Calculated properties

Formula  Symmetry  Theory  Remark  Result  experiment
Ca2SnS4  Pnma  DFT (r2SCAN)  -  modulus of rigidity (G) 19 GPa; Young's modulus 49 GPa  -
La2Au17(01-11) surface  R-3m  DFT (r2SCAN)  -  surface formation energy 0.87 J m⁻²  -
Sc3ZrO(100) surface  Cm  PET-MAD, on structures that it relaxed and DFT didn't  on the Sc3Zr side of (100), next to Sc  MLIP activation barrier E_a for dissociation of adsorbed NH3 at MLIP-optimized geometries 0.30 eV; transition-state energy for NH3 dissociation (MLIP energies and geometries) -0.466 eV  -
PbAs2O4  P21/c  r²SCAN+rVV10  -  V/N 16.4 Å³/atom  volume = 16.76 Å³/atom (diffraction)
PtGeS  Pca21  DFT (r2SCAN)  -  modulus of rigidity (G) 86 GPa; Young's modulus 217 GPa  -
NbAu3  Pmmn  DFT (r2SCAN)  -  theoretical density 16.34 g/cc; E_hull (compound itself excluded from the hull) 45 meV/atom; cohesive energy of the solid 4.26 eV/atom; electronic density of states at the Fermi level N(E_F) 0.33 per eV per atom  -
Mg8MnIn7F40  C2  DFT (r2SCAN)  the magnetic order is undecided  maximum on-site magnetic moment 3.21 Bohr magnetons; volume magnetization μ_0M 0.06 T; energy change from FM to the most stable non-FM ordering 0.0 meV per magnetic atom  -
orthorhombic barium digermanide(001) surface  -  DFT (r2SCAN)  -  ionization potential (IP) 3.18 eV  -